First-principles data

Task: estimate the PBE result for Ga$_{2}$TeS [Ima2] (+1.5% biaxial strain in the (001) plane).
Answer: volume 26.5 Å³ per atom

Q: What does PBE+D3(BJ) give for WMoS2Se2 [Cm] (+3.6% uniaxial strain along [001])?
A: The volume is 18.9 Å³ per atom.

Q: What does non-SCC DFTB (tight binding) give for w-BN [P63mc]?
A: The volume is 6.4 Å³ per atom.
Measurements on BN (F-43m) find a volume of 5.91 Å³/atom (diffraction).

Task: estimate the PBE+D4 result for Zn$_{3}$S$_{2}$Se [C222].
Answer: volume 18.5 Å³ per atom

Q: What does CHGNet 0.3.0 (machine-learned potential) give for InGaScAlO$_{6}$ [R3] (+1% uniaxial strain along [0001])?
A: The volume is 10.9 Å³ per atom.

Task: estimate the PET-OMat-S (machine-learned potential) result for Pb$_{5}$SnS$_{4}$Se$_{2}$ [P1] (+0.5% biaxial strain in the (001) plane).
Answer: volume 28.0 Å³ per atom

Q: What does PBE give for C1b NiMnSb?
A: The volume is 17.2 Å³ per atom.
Experimentally, NiMnSb (F-43m) has a volume of 17.35 Å³/atom (diffraction).

Q: What does PET-OMat-S (machine-learned potential) give for Ti8CN7 [Cmmm]?
A: The volume is 9.7 Å³ per atom.

Q: What does PBEsol give for LiCa2Tl [Fm-3m]?
A: The volume is 27.6 Å³ per atom.

Task: estimate the PBE result for beta-cristobalite-like carbon dioxide.
Answer: volume 7.8 Å³ per atom
As measured, CO2 (Pa-3) has a volume of 14.82 Å³/atom (150 K, diffraction).

Q: What does PBEsol give for PdZnPb$_{8}$ intermetallic [C222] (+1.6% biaxial strain in the (010) plane)?
A: The volume is 27.7 Å³ per atom.

Q: What does SevenNet-0 (machine-learned potential) give for CdHgTe$_{2}$ (cadmium mercury telluride) [P3m1]?
A: The volume is 36.7 Å³ per atom.

Q: What does PET-OMat-S (machine-learned potential) give for Co3Ni [P63/mmc]?
A: The volume is 10.8 Å³ per atom.

Task: estimate the PBEsol result for Pb$_{2}$GeSi$_{5}$ [Cm] (-2% uniaxial strain along [010]).
Answer: volume 24.1 Å³ per atom

Q: What does MACE-MPA-0 (machine-learned potential) give for HfVO$_{4}$ (hafnium vanadium oxide) [Pmc2$_{1}$] (+1% uniaxial strain along [001])?
A: The volume is 18.9 Å³ per atom.

Task: estimate the PBEsol result for RuRhAl$_{2}$ intermetallic [Fm$\bar{3}$m].
Answer: volume 13.1 Å³ per atom

Q: What does r²SCAN+D3(BJ) give for Hf$_{2}$TiSe$_{6}$ (hafnium titanium selenide) [P$\bar{3}$m1]?
A: The volume is 24.0 Å³ per atom.

Task: estimate the PET-OMat-S (machine-learned potential) result for lead iron tantalate [Pmm2] (+1% biaxial strain in the (010) plane) (remark: not the ground state).
Answer: volume 13.6 Å³ per atom

Q: What does CHGNet 0.3.0 (machine-learned potential) give for CoGe [Pm-3m]?
A: The volume is 12.2 Å³ per atom.

Task: estimate the PET-OMat-S (machine-learned potential) result for Si3As4 [I-43d].
Answer: volume 21.7 Å³ per atom

Task: estimate the PBE result for PdO2 [P42/mnm] (at 8 GPa).
Answer: volume 10.8 Å³ per atom

Task: estimate the PBE+D3(BJ) result for NbSeTe [P3m1] (+2.25% biaxial strain in the (0001) plane).
Answer: volume 23.5 Å³ per atom

Task: estimate the PBEsol result for CsKFCl [P4/mmm].
Answer: volume 31.9 Å³ per atom

Q: What does PET-OMAD-S (machine-learned potential) give for cubic strontium titanium oxide (-2% uniaxial strain along [001])?
A: The volume is 11.6 Å³ per atom.
As measured, unstrained SrTiO3 (Pm-3m) has a volume of 11.91 Å³/atom (diffraction).

Q: What does PBE give for GaAlBi$_{2}$ intermetallic [P$\bar{4}$m2]?
A: The volume is 33.5 Å³ per atom.

Task: estimate the LDA result for GeSSe [P3m1].
Answer: volume 20.2 Å³ per atom

Q: What does PET-OMAD-S (machine-learned potential) give for In$_{2}$AsSb [P$\bar{4}$m2] (+2% biaxial strain in the (001) plane)?
A: The volume is 31.8 Å³ per atom.

Task: estimate the PET-OMat-S (machine-learned potential) result for Hf2Zr3Pb [P-6m2].
Answer: volume 23.6 Å³ per atom

Q: What does PBEsol give for GaAlN$_{2}$ (gallium aluminum nitride) [P3m1] (P3m1 order with 17% unlike pairs)?
A: The volume is 10.9 Å³ per atom.

Q: What does PBE+U give for Eu$_{2}$Nd$_{3}$Bi$_{3}$ intermetallic [P6$_{3}$/mcm]?
A: The volume is 33.7 Å³ per atom.

Task: estimate the PET-OMat-S (machine-learned potential) result for Ta$_{3}$SiC$_{4}$ [P$\bar{4}$3m].
Answer: volume 13.3 Å³ per atom

Task: estimate the EAM (force field) result for L10 NiFe [P4/mmm] (-1% biaxial strain in the (001) plane).
Answer: volume 10.3 Å³ per atom
Measurements on unstrained NiFe (P4/mmm) find a volume of 11.49 Å³/atom (diffraction).